AuCu2I3 [P3m1], +1.2% uniaxial strain along [11-20] by GLLB-SC => theoretical E$_{g}$^dir 1.393 eV
Ti$_{3}$SrBa$_{2}$O$_{9}$ [#38], -0.75% uniaxial strain parallel to [100] by r²SCAN => strain-induced change in total energy 0.556 meV per atom, uniaxial tensile stress (negative in compression) -1.793 GPa
InN by GFN1-xTB (tight binding) => G$_{VRH}$ 28.58 GPa, aggregate Young's modulus Y (VRH) 76.28 GPa, elastic stiffness constant C$_{11}$ 118.8 GPa, elastic stiffness constant C$_{12}$ 56.97 GPa, elastic stiffness constant C$_{13}$ 52.33 GPa, elastic stiffness constant C$_{33}$ 130.9 GPa; vs lab value: C12 = 104 GPa (wurtzite, 300 K); InN (P63mc): C11 = 225 GPa (film, grazing-incidence inelastic x-ray scattering), C13 = 108 GPa (film, grazing-incidence inelastic x-ray scattering), C33 = 265 GPa (film, grazing-incidence inelastic x-ray scattering)
HfY$_{2}$GeO$_{7}$ [#8], +0.8% uniaxial strain parallel to [010] by GGA-PBEsol => lowest zone-center optical phonon frequency (negative if imaginary) 96.82 1/cm, average high-frequency dielectric constant 3.622, directionally averaged long-wavelength refractive index 1.903
MnCdTe$_{2}$ [#8], shear strain of +1.5% between the [100] and [010] directions by RPBE => total magnetic moment per atom 0.00 Bohr magnetons per atom
IrFeReTi [#99], keeping the TiReFeCo lattice by GGA-PBE => electronic DOS in a window of about ±0.2 eV centered on the Fermi energy 0.824 states/eV per atom, mean magnitude of the group velocity on the Fermi surface 2.773 10⁵ m/s, spin polarization near the Fermi level -27.89 %, max. atomic spin moment m$_{s}$ 1.806 Bohr magnetons
Sn$_{8}$Pb$_{2}$Se$_{5}$Te$_{5}$ [#8], ε$_{biax}$ = -1.6% in the (001) plane by r²SCAN (remark: doubtful: the gap is so narrow that the bands may be crossed or inverted) => theoretical band gap 0.08 eV
HfPtS4 [P2/m], -3.6% biaxial strain in the (100) plane by optB88-vdW => strain-induced change in total energy 26.50 meV per atom, average in-plane stress (tensile positive) -5.848 GPa
AlPtMo$_{6}$ [#200], ε$_{biax}$ = +1.6% in the (110) plane by GGA-PBEsol => volumetric mass density 10.77 g/cm^3, mean distance to the closest neighbouring atom 2.522 Å, shortest Al–neighbor distance in the first coordination shell 2.733 Å, distance from aluminum to the furthest atom in its first coordination sphere 2.790 Å, out-of-plane strain ε$_{⊥}$ for the (110) orientation -1.320 %
PbZrBa$_{2}$O$_{6}$ [#225], ε$_{biax}$ = -1% in the (111) plane by HSE06@PBE => theoretical E$_{g}$^dir 4.247 eV
LiNaCs$_{4}$Sb$_{2}$Cl$_{12}$ [#139] by GGA-PBEsol => lattice parameter along the a axis 10.63 Å, lattice constant c 10.58 Å, volumetric mass density 3.418 g/cm^3, mean distance to the closest neighbouring atom 2.819 Å, shortest Cs–neighbor distance in the first coordination shell 3.750 Å, distance from cesium to the furthest atom in its first coordination sphere 3.764 Å
Sn$_{3}$SSe$_{5}$ [#146], ε$_{biax}$ = -1.5% in the (0001) plane by LAK => reciprocal of the direction-averaged inverse hole effective mass 0.495 m0
Nb2W3C2N3 [P-6m2], +1% biaxial strain in the (0001) plane by r²SCAN => theoretical band gap 0.00 eV
GaP by GLLB-SC => reciprocal of the direction-averaged inverse hole effective mass 0.240 m0; vs lab value: hole mass = 0.67 m_e (sphalerite)
HgZrH6 [R-3m] by GGA-PBEsol => volumetric mass density 7.529 g/cm^3, lattice parameter along the a axis 3.212 Å, lattice constant c 22.05 Å, avg. NN distance at the Hg site (8 neighbors) 2.518 Å
ZrTi$_{2}$BaO$_{6}$ [#155], at 6 GPa by GGA-PBEsol => electronic DOS in a window of about ±0.2 eV centered on the Fermi energy 0.510 states/eV per atom, spin polarization near the Fermi level 36.71 %, max. atomic spin moment m$_{s}$ 0.558 Bohr magnetons
Cd3SSe2 [I-4m2] by optB88-vdW => lowest zone-center optical phonon frequency (negative if imaginary) 37.63 1/cm
CsPbCl3 [Pnma] by PET-OMat-S (machine-learned potential) => V/N 35.5 Å^3/atom; vs lab value: CsPbCl3 (Pm-3m): volume = 35.22 Å³/atom (diffraction)
AlGa$_{3}$P$_{3}$As [#8], ε$_{biax}$ = +0.8% in the (001) plane by HSE06@PBE => theoretical E$_{g}$^dir 2.139 eV
HfTa2NbO8 [Imm2], -3% uniaxial strain along [010], other dimensions held by GGA-PBEsol => electronic DOS in a window of about ±0.4 eV centered on the Fermi energy 0.362 states/eV per atom, strain-induced change in total energy 16.29 meV per atom, uniaxial tensile stress (negative in compression) -15.21 GPa
Zr$_{2}$BiNaO$_{6}$ [#123] by SevenNet-0+D3(BJ) (machine-learned potential) => K$_{0}$ 164 GPa
ZrSSe [#186] by PBE+D3(BJ) => volumetric mass density 4.878 g/cm^3, mean distance to the closest neighbouring atom 2.614 Å, lattice parameter along the a axis 3.604 Å, lattice constant c 12.24 Å, avg. NN distance at the Zr site (6 neighbors) 2.640 Å
W$_{2}$Ti [#69] by r²SCAN => V/N 15.8 Å^3/atom
Sr2ZrTiO6 [Pmna] by SevenNet-l3i5 (machine-learned potential) => lowest zone-center optical phonon frequency (negative if imaginary) -229.2 1/cm
marcasite-type RuTe$_{2}$ [#58] by GGA-PBEsol => theoretical E$_{g}$^dir 1.046 eV
Ag$_{8}$Cs$_{2}$Te$_{3}$Se$_{3}$ [#25] by GGA-PBEsol => lattice parameter along the a axis 4.384 Å, cell parameter along the b axis 10.76 Å, lattice constant c 8.854 Å, volumetric mass density 6.955 g/cm^3, mean distance to the closest neighbouring atom 2.806 Å
Li3Cd [Fm-3m] by PET-MAD-S 1.6 (machine-learned potential) => lowest zone-center optical phonon frequency (negative if imaginary) 183.9 1/cm
PtSiCSn [#156] by GGA-PBE (remark: doubtful: it includes the strain energy of another functional's geometry) => formation energy from the elements 0.25 eV atom⁻¹
SnGe [P63mc], -2.4% uniaxial strain along [0001] by GGA-PBEsol => V/N 28.1 Å^3/atom
MoTiSTe$_{3}$ [#156] by rev-vdW-DF2 => theoretical band gap 0.00 eV
LaScPb [I4/mmm] by GGA-PBEsol => V/N 29.2 Å^3/atom
Pb$_{2}$TeS [#123] by GGA-PBEsol => elastic stiffness constant C$_{44}$ 15.02 GPa, Hill-averaged Poisson ratio 0.260, polycrystalline longitudinal sound velocity 3.344 km s⁻¹, aggregate shear-wave velocity V$_{S}$ 1.905 km s⁻¹, Debye temperature from elastic wave velocities 202.0 K